Computed values

| compound | symmetry | case | functional | remark | result | experiment |
|---|---|---|---|---|---|---|
| BaIrIn2 | Cmcm | at 1 GPa | DFT (PBEsol) | - | average volume per atom 24.5 Å³/atom | BaIrIn2 (Cmcm) at ambient pressure: volume 25.71 Å³/atom (diffraction) |
| Ag4SiGeS6 | P1 | -1% uniaxial strain along [100] | DFT (r2SCAN) | - | elastic strain energy 0.356 meV atom⁻¹; tension-positive uniaxial stress -0.486 GPa | - |
| LaTlS2 | Imma | - | hybrid DFT (HSE06) | - | conduction-band effective mass 0.64 m_e | - |
| ZnAs2Te | R3m | under biaxial strain of +0.5% in the (0001) plane | v2-sregTM | doubtful | conduction-band effective mass 0.35 m_e | - |
| Au2Al2GeO6 | C2/m | - | r2SCAN-L | doubtful: it includes the strain energy of another functional's geometry | ΔHf -1.89 eV per atom | - |
| Y2ScZn6Al6 | Fmmm | - | PET-OMat-S (machine-learned potential) | without LO-TO splitting | highest phonon wavenumber at q = 0 (without LO–TO splitting) 313 cm^-1 | - |
| MgLa2Li3Al4 | P-4m2 | - | hybrid DFT (HSE06) | without LO-TO splitting | highest phonon wavenumber at q = 0 (without LO–TO splitting) 432 cm^-1 | - |
| Pu4As3P | Pm-3m | +1% biaxial strain in the (001) plane | DFT (r2SCAN) | doubtful: the cells may be in different spin or electronic states, so their differences needn't come from the stated change | net magnetization 2.50 Bohr magnetons per atom | - |
| C7H11NO4 | P21 | - | HSE06+D3(BJ) | - | computed energy band gap 6.42 eV | - |
| Ge2SnTe4 | C2/m | - | LAK | - | density of states N(E) averaged over approximately EF ± 0.2 eV 0.362 states/eV per atom | - |
| TaAg5 | P-62m | - | EAM (force field) | - | GH 20.88 GPa; E_Hill 58.53 GPa; single-crystal elastic constant C11 131.1 GPa; single-crystal elastic constant C12 106.1 GPa; single-crystal elastic constant C13 58.39 GPa; single-crystal elastic constant C33 186.4 GPa | - |
| silver cyanide (AgCN) | R3m | - | rev-vdW-DF2 | - | direction-averaged hole mass mh (harmonic mean) 1.473 m_e; single-crystal elastic constant C11 13.54 GPa; single-crystal elastic constant C12 4.87 GPa; single-crystal elastic constant C13 11.94 GPa; single-crystal elastic constant C33 409.6 GPa | - |
| Pb2MgSbBi | Cmc21 | in the Ca2MgSbBi lattice | DFT (PBEsol) | - | nearest-neighbor distance averaged over all atoms 3.023 angstrom; average first-shell bond length around the Pb site 3.537 angstrom | - |
| TaCo2 | Fd-3m | - | DFT (PBEsol) | - | net magnetization 0.19 Bohr magnetons per atom | - |
| BaAu2SiS3Se | P1 | in the BaAg2SiS3Se lattice | DFT (r2SCAN) | - | energy at which optical absorption first reaches 10 per micrometre 2.422 eV; spectral reflectance at 589 nm 26.40 %; n at 589 nm 3.101; imaginary refractive index (589 nm) 0.188; n at 193 nm 2.182; imaginary refractive index (193 nm) 1.686 | - |
| Rb2BaSiSe4 | I-42m | - | hybrid DFT (HSE06) | - | computed direct band gap 3.305 eV | - |
| RuGa2 | Fddd | -0.5% biaxial strain in the (001) plane | GW (G₀W₀@r2SCAN) | - | computed energy band gap 0.87 eV | unstrained RuGa2 (Fddd): band gap 0.42 eV |
| Ca2YTe3 | P-3m1 | - | DFT (PBEsol) | - | ΔHf -1.56 eV per atom | - |
| Sn3TeSeS4 | - | freestanding sheet | DFT (r2SCAN) | - | unit-cell edge length a 6.531 angstrom; unit-cell parameter b 11.31 angstrom; nearest-neighbor distance averaged over all atoms 2.621 angstrom; vertical distance between the top and bottom atoms 3.441 angstrom | - |
| K2In | P6/mmm | - | AM05 | - | density of states N(E) averaged over approximately EF ± 0.2 eV 0.668 states/eV per atom; average vF 3.769 10⁵ m/s; GH 4.32 GPa; E_Hill 11.39 GPa; single-crystal elastic constant C11 21.53 GPa; single-crystal elastic constant C12 10.95 GPa | - |
| TiNiCu2 | P21/m | - | DFT (r2SCAN) | - | average volume per atom 12.4 Å³/atom | - |
| MgZn4SSe4 | R3m | under biaxial strain of +1.5% in the (10-10) plane | DFT (r2SCAN) | - | unit cell dimension c 49.93 angstrom; density ρ 4.553 g cm⁻³; nearest-neighbor distance averaged over all atoms 2.438 angstrom; shortest Se–neighbor distance in the first coordination shell 2.455 angstrom; longest center-to-vertex distance in the Se coordination polyhedron 2.604 angstrom; perpendicular strain ε⊥ along the (10-10) normal -1.234 % | - |
| CoNi4Al5 | P3m1 | under biaxial strain of -1.2% in the (0001) plane | EAM (force field) | doubtful: it relaxed to a cell whose proportions differ from the given one's by over 8% | average volume per atom 13.4 Å³/atom | - |
| BaRuF6 | R-3m | - | DFT (r2SCAN) | doubtful | direction-averaged hole mass mh (harmonic mean) 7.284 m_e | - |
| palladium(II) sulfide (PdS) | P63/mmc | under biaxial strain of -1% in the (0001) plane | DFT (r2SCAN) | doubtful | average vF 3.417 10⁵ m/s | - |
| LaMnSiN | P4/nmm | uniaxial strain ∥ [001]: -3.6%, transverse dimensions constant | DFT-LDA | - | density of states N(E) averaged over approximately EF ± 0.2 eV 0.420 states/eV per atom; DOS spin polarization near EF 30.19 %; maximum local spin moment 1.168 Bohr magnetons; MAE per atom (> 0 for easy axis) 0.037 meV atom⁻¹; uniaxial magnetocrystalline anisotropy constant Ku (positive for easy axis) 0.411 MJ/m³; M_orb for the most magnetic atomic species 0.038 Bohr magnetons | - |
| CdSc4P4Se | R3m | - | DFT (PBEsol) | - | average volume per atom 25.8 Å³/atom | - |
| CsNaTlBi | R3m | - | BEEF-vdW | - | average volume per atom 45.4 Å³/atom | - |
| Cr2FePt9 | P4/mmm | - | DFT-LDA | - | density of states N(E) averaged over approximately EF ± 0.4 eV 1.189 states/eV per atom; DOS spin polarization near EF 25.09 %; maximum local spin moment 3.244 Bohr magnetons | - |
| HfFeCoSi | P4222 | - | PET-OMat-S (machine-learned potential) | - | minimum optical phonon frequency ω_min at the Γ point (imaginary modes negative) 71.71 cm^-1 | - |
| LaPdSb2 | P4/nmm | on the lattice of UPdSb2 | DFT (PBEsol) | - | computed energy band gap 0.00 eV | - |
| CoPt4Fe3 | I4/mmm | - | hybrid DFT (HSE06) | not the ground state; doubtful: the cells may be in different spin or electronic states, so their differences needn't come from the stated change | density of states N(E) averaged over approximately EF ± 0.4 eV 0.258 states/eV per atom; DOS spin polarization near EF -23.48 % | - |